Simulation summary

Q: What does DFT (LDA) give for CHf$_{2}$N$_{3}$V$_{2}$(010) [#12] (4.6 Å thick) (remark: doubtful: it includes the strain energy of another functional's geometry)?
A: The surface energy per unit area is 3.3 J/m2.

Task: estimate the DFT-PBEsol result for MoO$_{8}$SnV$_{2}$ [#71].
Answer: formation enthalpy -2.1 eV atom⁻¹

Task: estimate the PBE+D3(BJ) result for MgCd3O4 [Pm-3m].
Answer: calculated energy band gap 0.0 eV

Q: What does DFT-PBEsol give for titanium dioxide [#154]?
A: The volume is 20 A^3/atom.
In the lab, TiO2 (P42/mnm) shows a volume of 10.39 Å³/atom (diffraction).

Task: estimate the DFT-PBEsol result for Si substituting for Ge (10-fold site) in MoGe2 [Pnma] (12.5% Si).
Answer: lattice parameter a 6.293 Å, lattice constant b 3.417 Å, c-axis length 8.537 Å, doped-site bond distance d$_{avg}$, averaged over the 10 nearest neighbours 2.746 Å and ΔV$_{atom}$/V$_{atom}$ -1.138 %

Q: What does DFT-r2SCAN give for the Fe$_\text{V}$ defect in N$_{3}$Ti$_{2}$V [#139] (1/5 substitution)?
A: The DOS within ~0.4 eV of E$_{F}$ is 0.397 states/eV per atom, the spin polarization near the Fermi level is 0.35 %, the M$_{tot}$ per cell is 9.454 Bohr magnetons and the maximum spin magnetic moment on a single atom is 3.315 Bohr magnetons.

Task: estimate the DFT-PBEsol result for Ge$_{5}$MgMn$_{6}$Sn [#187].
Answer: DOS within ~0.4 eV of E$_{F}$ 0.668 states/eV per atom, spin polarization near the Fermi level -3.96 %, maximum spin magnetic moment on a single atom 2.049 Bohr magnetons and mixing energy relative to MgMn$_{6}$Sn$_{6}$ and MgMn$_{6}$Ge$_{6}$ in the P6/mmm structure 25.29 meV/atom

Q: What does HSE06@PBE give for calcium fluoride(110) [#225] (9.4 Å thick)?
A: The CBM depth below vacuum is 0.8 eV.